DFT results

We ran RPBE on 4H-SiC in P6_3mc, no. 186 and found that its energy relative to the P3m1 phase is -0.84 meV per atom.
We ran PBEsol on zinc-blende AlP in F-43m, no. 216 (-1.5% uniaxial deformation along [110]) and found that its static dielectric constant ε_0 is 10. Experimentally, unstrained AlP (zincblende, F-43m) has a static permittivity of 9.8 (298 K).
We ran LDA on Sn3HfS2Se6 in P3m1, no. 156 (biaxial ε_∥ = -0.8%, (0001) plane) and found that its reciprocal of the direction-averaged inverse hole effective mass is 0.478 m₀, its strain energy is 1.385 meV per atom and its mean in-plane stress (negative in compression) is -1.153 GPa.
We ran PBE on MgGePBi in R3m, no. 160 and found that its cell parameter a is 3.614 Å, its density ρ is 5.312 g/cm^3, its nearest-neighbor distance averaged over all atoms is 2.611 Å, its distance from magnesium to the closest atom in its first coordination shell is 2.532 Å and its first-shell Mg bond distance (max.) is 2.532 Å.
We ran r2SCAN on MoTiN2 in P-3m1, no. 164 and found that its cell volume per atom is 10 Å^3/atom.
When ordered Ge0.1Si0.9 in I-4, no. 82 is calculated with r2SCAN, the density ρ is 2.656 g/cm^3, the nearest-neighbor distance averaged over all atoms is 2.359 Å, the cell parameter a is 8.633 Å, the lattice parameter c is 5.460 Å and the Ge-site bond length averaged over the 4 nearest neighbours is 2.399 Å.
When Zr2PbBaO6 in Cm, no. 8 (biaxial ε_∥ = -0.75%, (100) plane) is calculated with PBEsol, the calculated E_g is 3.4 eV.
We ran GW (G0W0 from PBE) on SiGe in P3m1 and found that its calculated direct band gap is 0.878 eV.
When TiLaO2S in P4/mmm, no. 123 (pressure: 8 GPa) is calculated with PET-OMat-S (machine-learned potential), the cell volume per atom is 15 Å^3/atom.
We ran PBE+D3(BJ) on rock-salt CsCl (remark: without LO-TO splitting) and found that its highest-frequency Γ mode without LO–TO splitting is 98 cm⁻¹. Experimentally, CsCl (Pm-3m) has a highest zone-centre phonon of 101 cm⁻¹ (film, far-infrared transmission).
When ordered Ba0.5Sr0.5NbO3 in P4/mmm, no. 123 is calculated with MACE-MPA-0 (machine-learned potential), the lowest optical-branch frequency at the BZ center (negative for an imaginary mode) is 46.93 cm⁻¹.
When CuPt-ordered GaP0.5As0.5 is calculated with PBEsol, the lowest optical-branch frequency at the BZ center (negative for an imaginary mode) is 67.35 cm⁻¹.
We ran r²SCAN+rVV10 on Sr3HfTi2O9 in P4/mmm and found that its average electron effective mass is 0.67 m₀.
When ZnTe in P6_422, no. 181 is calculated with HSE06@PBE, the calculated E_g is 1.0 eV. In the lab, ZnTe (F-43m) shows a band gap of 2.26 eV.
We ran r2SCAN on ordered Hf0.25Zr0.5Ti0.25N in Pmm2, no. 25 and found that its cell volume per atom is 11 Å^3/atom.
We ran GLLB-SC on theta-Al2O3 (-1.6% uniaxial deformation along [010]) and found that its calculated direct band gap is 8.606 eV. Experiment gives unstrained Al2O3 (α, R-3c) a band gap of 8.7 eV (single crystal).
When NiS in Fm-3m, no. 225 (+4.5% uniaxial deformation along [111]) is calculated with PBE, the magnetization M is 0.0 μ_B/atom.
When RbF in Fm-3m, no. 225 (-1% uniaxial deformation along [110]) is calculated with GW (G0W0 from PBE), the calculated E_g is 9.3 eV. Experimentally, unstrained RbF (Fm-3m) has a band gap of 10.3 eV.
We ran PBE+D3(BJ) on Al2InAs3 in P3m1, no. 156 and found that its lowest optical-branch frequency at the BZ center (negative for an imaginary mode) is 43.95 cm⁻¹.
We ran HSE06+D3(BJ)-ATM on SnCdCu2Te2S2 in Fmm2, no. 42 (biaxial ε_∥ = +3%, (001) plane) and found that its calculated E_g is 0.5 eV.
We ran PBE on Ti2ScKO6 in Amm2, no. 38 and found that its average electron effective mass is 5.14 m₀.
When Al2Ga3InN6 in Cm, no. 8 is calculated with r2SCAN, the distance from indium to the closest atom in its first coordination shell is 2.084 Å and the first-shell In bond distance (max.) is 2.129 Å.
We ran PBEsol on a two-dimensional crystal of ZrSe2 and found that its VBM depth below vacuum is 5.5 eV.
When YNi2Si2 in I4/mmm is calculated with PET-MAD-S 1.6 (machine-learned potential), the G_H is 72.89 GPa, the Hill Young's modulus E_H is 185.0 GPa, the single-crystal elastic constant C11 is 234.0 GPa, the single-crystal elastic constant C12 is 57.81 GPa, the single-crystal elastic constant C13 is 102.8 GPa and the single-crystal elastic constant C33 is 205.5 GPa.